First-principles data

HSE06@PBE predicts that α-AlH$_3$ (-2% uniaxial strain parallel to [0001]) has a calculated minimum vertical band gap of 3.554 eV. Measurements on unstrained AlH3 (R-3c) find an optical gap of 3.72 eV (powder, UV-vis diffuse reflectance absorption edge).
optB88-vdW predicts that ZrTi3O8 in P-4m2 has a calculated minimum vertical band gap of 2.204 eV.
DFT-PBE gives Ag$_2$Na$_3$F$_5$ in Immm, No. 71 (-2% uniaxial strain parallel to [001]) a calculated minimum vertical band gap of 1.333 eV.
DFT-HSE06 gives cubic ScN (remark: doubtful: the step to a band edge, which was taken from another method's bands, may not hold here) a calculated minimum vertical band gap of 2.026 eV. Experiment gives it a smallest direct gap of 2.1 eV (rock-salt).